We ran SevenNet-l3i5 (machine-learned potential) on MgHfCuZn [F-43m] and found that its bulk elastic modulus is 104 GPa.
We ran PBEsol+SOC on Ir10CoNi [I4/mmm] and found that its DOS within ~0.4 eV of EF is 1.115 states/eV per atom, its maximum spin magnetic moment on a single atom is 1.386 μB and its largest absolute orbital contribution to an atom's magnetic moment is 0.091 μB.
We ran BEEF-vdW on Y3AlO [Pm-3m] and found that its Poisson's ratio (Hill) is 0.252, its isotropic aggregate VP is 5.612 km s⁻¹, its transverse wave speed cT in a polycrystalline solid is 3.232 km s⁻¹ and its ΘD (elastic) is 385.7 K.
We ran DFT-LDA on SrRu2Ga3 [P6/mmm] (at the lattice parameters of CaRu2Ga3) and found that its DOS within ~0.2 eV of EF is 0.851 states/eV per atom.
We ran HSE06+D3(BJ) on 1T-palladium diselenide and found that its DOS within ~0.4 eV of EF is 0.291 states/eV per atom.
We ran GGA-PBEsol on Al2In2N2PAs [Pmm2] (+2% (100) biaxial strain, out-of-plane dimension fixed) and found that its computed energy band gap is 0.00 eV.
When CaO3 [Aea2] is calculated with r²SCAN, the computed energy band gap is 3.01 eV.
When Ga2AlAs3 [P3m1] is calculated with HSE, the computed minimum vertical band gap is 1.670 eV.
We ran r²SCAN on Sc2Mn2NiRh3 [Fmmm] and found that its volume is 14.9 Å³/atom.
When ScAlN2 [Pmmn] is calculated with DD-RSH-CAM, the computed energy band gap is 2.25 eV.
We ran LDA+SOC on CuIn2AsTe2 [I-4m2] and found that its GH is 23.56 GPa, its Hill Young's modulus EH is 62.11 GPa, its C11 is 93.14 GPa, its C12 is 30.62 GPa, its C13 is 46.79 GPa and its C33 is 77.64 GPa.
When SrPtCuZn [R3m] (+1.6% [1-100] uniaxial strain) is calculated with r²SCAN, the average strain perpendicular to the loading direction is -0.478 %.
We ran GGA-PBEsol on LiCa2AgBr6 [R3] (on the lattice of LiCa2AgCl6) and found that its static k value is 7.3.
When ordered Hg0.2Zn0.8S [I-4] is calculated with r²SCAN, the average ε∞ is 5.964 and the long-wavelength refractive index n∞ averaged over polarisation directions is 2.442.
We ran PET-OMat-S (machine-learned potential) on Al2CrN3 [C2/m] and found that its E_form is -0.99 eV per atom.
We ran r2SCAN+rVV10 on Pt2Si [I4/mmm] and found that its volume is 15.4 Å³/atom. When Pt2Si (I4/mmm) is measured, the volume is 15.49 Å³/atom (diffraction).
We ran r²SCAN on Cd3Hg3S2Se4 [P1] and found that its E_form is -0.51 eV per atom.
We ran SevenNet-0 (machine-learned potential) on CdGaSbTe [R3m] ((0001) in-plane biaxial strain of +0.75%) and found that its wavenumber of the lowest-lying optical phonon at the Brillouin zone centre (negative if imaginary) is 36.46 cm-1.
When HfPtS2Se2 [P3m1] is calculated with DFT-LDA, the E_form is -0.98 eV per atom.
We ran r²SCAN on Ti3C2Si [P63/mmc] and found that its lattice parameter a is 3.067 Å, its unit-cell edge length c is 17.68 Å, its crystal density is 4.511 g cm⁻³ and its average nearest-neighbour interatomic distance is 2.206 Å. Measurements on Ti3C2Si (P63/mmc) find a = 3.067, c = 17.672 Å (312 MAX phase, hexagonal, 300 K, powder XRD) and a density of 4520 kg/m³.
We ran HSE on MgZn2WO6 [R3] and found that its computed energy band gap is 4.27 eV.
We ran WC on In4PN3 [P-43m] (remark: doubtful: it includes the strain energy of another functional's geometry) and found that its energy of mixing ΔE_mix (reference states: InP and InN, both in space group F-43m) is 122.2 meV/atom.
When LaMgAsO [P4/nmm] is calculated with GGA-PBEsol, the E_form is -2.05 eV per atom.
When TaTiSi2 [Pmn21] is calculated with GGA-PBEsol, the wavenumber of the lowest-lying optical phonon at the Brillouin zone centre (negative if imaginary) is 119.8 cm-1, the EPC constant λ is 0.410 and the electron mean free path at 300 K is 5.583 nm.
We ran rev-vdW-DF2+SOC on ScPdCoIn [F-43m] and found that its DOS within ~0.2 eV of EF is 0.559 states/eV per atom, its maximum spin magnetic moment on a single atom is 0.924 μB and its largest absolute orbital contribution to an atom's magnetic moment is 0.067 μB.
We ran r²SCAN on SnSi5C6 [P-4m2] and found that its volume is 11.2 Å³/atom.
When cadmium orthosilicate [Fddd] is calculated with PET-MAD-S 1.6 (machine-learned potential), the lattice thermal conductivity at 300 K, averaged over x, y and z is 3.483 W/m-K and the Tr(κL)/3 at 300 K with zero isotopic mass variance is 3.511 W/m-K.
We ran GGA-PBEsol on BeMg2Zn2Te5 [R3m] (+2.4% [1-100] uniaxial strain, lateral dimensions fixed) and found that its average nearest-neighbour interatomic distance is 2.624 Å, its minimum distance from Te to its nearest neighbors is 2.430 Å and its longest center-to-vertex distance in the Te coordination polyhedron is 2.800 Å.
We ran PBE0 on W2SO5 [P4mm] (+1% biaxial strain in the (110) plane) and found that its computed minimum vertical band gap is 2.582 eV.
We ran r²SCAN on BaCaW2S8 [I-4] and found that its crystal density is 4.162 g cm⁻³, its average nearest-neighbour interatomic distance is 2.346 Å, its lattice parameter a is 6.365 Å, its unit-cell edge length c is 15.79 Å, its average distance between Ba and its 8 nearest neighbours is 3.233 Å and its average distance between Ca and its 8 nearest neighbours is 3.094 Å.
When BaMgAl3 [I-4m2] is calculated with MS-PBEl, the DOS within ~0.2 eV of EF is 0.333 states/eV per atom.
We ran DFT-LDA on ZrSn3S8 [R-3m] (remark: doubtful: it includes the strain energy of another functional's geometry) and found that its E_form is -0.75 eV per atom.